crystal & space group & case & method & remark & result & experiment \\
\hline
orthorhombic GeSi$_{3}$ & Cmcm & - & GLLB-SC & - & calculated E$_{g}$^dir 0.901 eV & - \\
TaTiC2 & P4/mmm & - & PBE & - & enthalpy of formation -0.84 eV atom⁻¹ & - \\
PtNiAgCu5 & Pmm2 & +1.5% uniaxial strain along [001], other dimensions held & PBEsol & - & DOS within ~0.2 eV of E$_{F}$ 0.479 states/eV per atom; strain energy 1.677 meV atom⁻¹; uniaxial stress σ (positive in tension) 3.144 GPa & - \\
WMo3O12 & Pm & - & rVV10 & - & V/N 12.9 A^3/atom & - \\
LiInO2 & I41/amd & -3.6% biaxial strain in the (001) plane & GLLB-SC & - & calculated E$_{g}$^dir 4.520 eV & - \\
rhombohedral digallium trisulfide & R$\bar{3}$c & - & PBE & - & electron band mass 0.08 mₑ & - \\
rhombohedral Mg$_{6}$SSe$_{5}$ & R3 & - & SevenNet-l3i5 (machine-learned potential) & - & V/N 26.3 A^3/atom & - \\
orthorhombic Al$_{2}$PAs & Pmn2$_{1}$ & - & PBE+D3(BJ) & - & enthalpy of formation -0.53 eV atom⁻¹ & - \\
trigonal GaIn$_{2}$As$_{2}$Sb & P$\bar{3}$m1 & under biaxial strain of -0.8% in the (0001) plane & WC & - & DOS within ~0.2 eV of E$_{F}$ 0.491 states/eV per atom & - \\
rhombohedral Al$_{2}$RuBiO$_{6}$ & R3 & - & SevenNet-0 (machine-learned potential) & - & frequency of the lowest Γ-point optical mode (negative values denote imaginary frequencies) 109.2 cm⁻¹ & - \\
rhombohedral SnPb$_{3}$ & R3m & - & PBE & - & calculated VBM–CBM gap 0.00 eV & - \\
hexagonal manganous sulfide & P6$_{3}$/mmc & - & MS2 & not the ground state & net magnetization 2.35 Bohr magnetons per atom & - \\
GdCo5 & P6/mmm & - & MACE-MPA-0 (machine-learned potential) & - & V/N 13.9 A^3/atom & volume = 14.12 Å³/atom (diffraction) \\
HfNbV2O8 & P2/m & +4.5% biaxial strain in the (001) plane & LDA & - & net magnetization 0.25 Bohr magnetons per atom & - \\
monoclinic calcium bromide chloride & P2/m & +2.4% biaxial strain in (001), no Poisson relaxation & PBEsol & - & electron band mass 0.51 mₑ & - \\
wurtzite aluminium nitride & - & under uniaxial strain of -2% in the [0001] direction & PBE & - & calculated E$_{g}$^dir 4.024 eV & unstrained AlN (hexagonal, P63mc): band gap = 6.0 eV \\
Si3C5 & P-43m & - & PBE & without LO-TO splitting & ω$_{max}$(Γ) 889 cm⁻¹ & - \\
PbSiGe2 & P-4m2 & +2.4% uniaxial strain along [100], other dimensions held & PBEsol & - & mean NN distance 2.525 Å; smallest first-neighbour distance of silicon 2.461 Å; longest Si bond length in the first coordination shell 2.482 Å & - \\
orthorhombic InAu$_{2}$ & Amm2 & +3% biaxial strain in (001), no Poisson relaxation & PBE & - & DOS within ~0.2 eV of E$_{F}$ 0.297 states/eV per atom; average in-plane stress (σ$_{xx}$ + σ$_{yy}$)/2 (tensile > 0) 5.065 GPa & - \\
Mn3Ni3GeP2 & P-6 & - & r2SCAN & - & net magnetization 1.09 Bohr magnetons per atom & - \\
orthorhombic CuInO & Cmme & - & PBEsol & doubtful & enthalpy of formation -0.43 eV atom⁻¹ & - \\
rhombohedral Sc$_{2}$Se$_{2}$Te & R3m & under biaxial strain of -1.5% in the (0001) plane & PBE+D3(BJ) & - & ε$_{zz}$ (z normal to the (0001) plane) 0.805 % & - \\
orthorhombic ZnCdSSe & Pmm2 & - & r2SCAN & - & directionally averaged hole effective mass (harmonic mean) 0.317 mₑ & - \\
delafossite AlAuO$_{2}$ & R$\bar{3}$m & at a pressure of 1.5 GPa & PBE+D3 & doubtful & DOS within ~0.2 eV of E$_{F}$ 0.046 states/eV per atom & - \\